Simulation summary

As measured, AgIn5S8 (alloy, Fd-3m) has a band gap of 1.79 eV (300 K, optical absorption edge).
Q: What does HSE06 give for cubic spinel AgIn5S8 (F-43m)?
A: The theoretical band gap is 0.95 eV.